DFT results

crystal; symmetry; case; theory; remark; result; experimental value
BaAlBO3F2; P-62c; K at the Ba position, 1 out of 6; BLYP; -; "calculated maximum gap around the Fermi energy 6.582 eV; calculated HOMO-LUMO gap 0.000 eV"; undoped BaAlBO3F2 (P-62c): optical gap 7.52 eV (UV absorption edge)
MgB2TiO6; R-3; Cu at the Mg position, 14.3% Cu-doped; GGA-PBEsol; -; "calculated maximum gap around the Fermi energy 1.725 eV; calculated HOMO-LUMO gap 0.000 eV"; -
chalcopyrite CdSiAs2; -; Ag at the Cd position, 1 out of 8; LDA; -; "calculated maximum gap around the Fermi energy 0.428 eV; calculated HOMO-LUMO gap 0.000 eV"; undoped CdSiAs2 (I-42d): band gap 1.55 eV
MgZnO2; Cm; neutral Mg vacancy (site 1 of 3), 24-atom cell; GGA-PBEsol; -; "calculated maximum gap around the Fermi energy 1.898 eV; calculated HOMO-LUMO gap 0.000 eV"; MgZnO2 (alloy, P63mc): band gap 4.5 eV (film)
rhombohedral Al4C3; R-3m; neutral Cu interstitial, 28 atoms per supercell; GGA-PBE; doubtful; calculated maximum gap around the Fermi energy 0.542 eV; undoped Al4C3 (R-3m): band gap 2.0 eV (approximate value)
ordered LiGa0.5Al0.5O2; C2/m; -; B3LYP; -; "calculated maximum gap around the Fermi energy 6.996 eV; calculated HOMO-LUMO gap 6.996 eV"; -
ordered In0.75Al0.25P; Pmm2; neutral missing P atom (next to 4 In), 32 atoms per supercell; GGA-PBEsol; doubtful: the moment doesn't fit the electron count, so bands are partly filled on this k-mesh; "calculated maximum gap around the Fermi energy 0.468 eV; calculated HOMO-LUMO gap 0.000 eV"; In0.75Al0.25P (alloy, P63mc): band gap 2.05 eV (nanostructure, 300 K, cathodoluminescence)
CdHg2Te3; C2; Cl substituting for Te (2-fold site), 8.33% Cl; SCAN; -; "calculated maximum gap around the Fermi energy 0.509 eV; calculated HOMO-LUMO gap 0.000 eV"; -